Calculated properties

According to r2SCAN+rVV10, Y3SbS in Cmcm, no. 63 has an EFG asymmetry (Sb) of 0.29, a Vzz at the S nucleus of -2.45 ×10²¹ V/m² and an EFG asymmetry (S) of 0.82.
At the r2SCAN with spin–orbit coupling level, Ti3VGa2 in P-3m1, no. 164 shows an anisotropy constant K of -0.0048 MJ/m³ and a magnetic anisotropy ΔE of -0.0028 meV per magnetic atom.
At the r²SCAN level, c-Zr3N4 in I-43d (at 300 K) shows a lattice thermal conductivity (kL) of 7.8 W m-1 K-1, a lattice thermal conductivity at a grain size of 100 nm of 6.1 W m-1 K-1 and a lattice thermal diffusivity of 2.8 mm²/s.
At the HSE06 level, strontium replacing lanthanum in rhombohedral lanthanum aluminate in R-3c, no. 167 (remark: shallow levels aren't counted) shows a maximum stable defect charge q of 1 e and a lowest stable charge state of -1 e.
According to r2SCAN with spin–orbit coupling, TiCrSi in Pnma has an anisotropy constant K of 0.055 MJ/m³ and a magnetic anisotropy ΔE of 0.015 meV per magnetic atom.
At the HSE06 with spin–orbit coupling level, Cd4OS3 in Pmn2_1, no. 31 shows an electrical conductivity per relaxation time σ/τ of the undoped material at 900 K of 0.00011 ×10¹⁸ per Ω m s.
At the r²SCAN level, InCr3Te3 in P6_3/m, no. 176 shows a Curie–Weiss θ of -1320 K.
According to HSE06 with spin–orbit coupling, hole transport in BaSbF5 in Pbcm, no. 57 has a peak thermoelectric power factor per relaxation time at 600 K of 11 ×10¹⁰ W/(m K² s) and a peak thermoelectric power factor per relaxation time at 900 K of 14 ×10¹⁰ W/(m K² s).
Experiment gives LiI (Fm-3m) a highest zone-centre phonon of 144 cm⁻¹ (film, far-infrared transmission). According to r2SCANh, cubic lithium iodide (remark: without LO-TO splitting) has a highest Γ-point phonon frequency of 122 cm⁻¹.
According to DD-RSH-CAM, F on Bi's site in Ca5Bi3F in I4/mcm (site 8h at 0.34 0.84 0) (remark: further charges may be stable) has a (2+/0) CTL above the VBM of 0.26 eV and a (2+/0) CTL below the CBM of 0.15 eV.
According to r²SCAN, LaRhPtGa2 in P4/nmm, no. 129 has a Vzz at the Pt nucleus of 10.0 ×10²¹ V/m² and an EFG asymmetry (Pt) of 0.00.
According to r²SCAN, Tb2Co7B3 in P6/mmm, no. 191 has a density of states at the Fermi level of 0.39 per eV per atom and an unenhanced Sommerfeld coefficient γ of 10.9 mJ/(mol K²).
At the r2SCAN+rVV10 level, SrAuBi2 in Cmcm, no. 63 shows a Vzz at the Au nucleus of 14.0 ×10²¹ V/m², an EFG asymmetry (Au) of 0.02, an Au quadrupolar coupling constant CQ (absolute value) of 186 MHz and a highest pure quadrupole resonance frequency of gold of 92.8 MHz.
According to r²SCAN, FeIrZn in Cmcm, no. 63 has a Vzz at the Ir nucleus of -8.40 ×10²¹ V/m², an EFG asymmetry (Ir) of 0.60, an Ir quadrupolar coupling constant CQ (absolute value) of 166 MHz and a highest pure quadrupole resonance frequency of iridium of 87.7 MHz.
According to r²SCAN, recoil-free γ-ray resonance absorption by iridium-193 in Ti3VIr2 in Pmmm, no. 47 has a quadrupolar splitting for Ir of -2.72 mm/s, a Vzz at the Ir nucleus of -15.8 ×10²¹ V/m² and an EFG asymmetry (Ir) of 0.87.
According to r2SCAN+U, Ba3NiO4 in R-3, no. 148 has an elastic constant C11 of 140 GPa, an elastic constant C12 of 62.2 GPa, an elastic constant C13 of 49.7 GPa, an elastic constant C33 of 103 GPa, an elastic constant C44 of 32.1 GPa and an elastic constant C14 of 8.1 GPa.
At the r2SCAN+rVV10 with HSE06 band edges level, monolayer BiOBr on Ti(0001) (remark: the sheet didn't stay whole; this method failed a lab check: a barrier's change between two contacts, against spectra) shows a barrier height ΦBn of 0.093 eV.
At the r2SCAN with HSE06 band edges level, iron replacing antimony in antimony trioxide in Pccn, no. 56 (remark: further charges may be stable) shows a (-/2-) CTL below the CBM of 0.25 eV.
At the r²SCAN level, NiAu in P4/nmm, no. 129 shows an Au quadrupolar coupling constant CQ (absolute value) of 30.8 MHz and a highest pure quadrupole resonance frequency of gold of 15.4 MHz.
At the r2SCAN with HSE06 band edges level, chlorine replacing oxygen in tungsten trioxide in P-42_1m, no. 113 (crystallographic site 4e at (0.24, 0.74, 0.51), synthesis conditions most favoring the defect) (remark: further charges may be stable; The perfect crystal gains by a distortion that a defect or a carrier set off in another calculation, so it is probably unstable at 0 K, and these numbers are for the undistorted form) shows an E_form (EF at midgap) of -0.36 eV.
According to r2SCAN with HSE06 band edges, a niobium-on-indium antisite defect in indium niobate in C2/m, no. 12 (in the growth limit that most favours this defect) has a defect formation energy ΔHD,q (q = +2, EF = EV) of -6.75 eV, a defect formation energy ΔHD,q (q = +1, EF = EV) of -2.93 eV, a defect formation energy ΔHD,q (q = 0, EF = EV) of 1.25 eV and a defect formation energy ΔHD,q (q = -1, EF = EV) of 6.10 eV.
According to r²SCAN, the 197Au Mössbauer spectrum of Y2Ni3AuGe4 in P-4m2 has a quadrupolar splitting for Au of -0.34 mm/s, a Vzz at the Au nucleus of -3.18 ×10²¹ V/m² and an EFG asymmetry (Au) of 0.00.
At the r2SCAN+rVV10 level, Ag2CdGeTe3Se in Cm, no. 8 shows a r.m.s. amplitude of vibration of selenium parallel to the a axis at 298 K of 0.122 Å, a square root of the b-axis mean-square displacement of Se at 298 K of 0.159 Å and an rms displacement of Se along c at 298 K of 0.123 Å.
At the r2SCAN with HSE06 band edges level, oxygen replacing nitrogen in Sr2ZnN2 in I4/mmm, no. 139 (in the growth limit that most favours this defect) (remark: further charges may be stable) shows a defect formation energy ΔHD,q (q = +1, EF = EV) of -0.16 eV.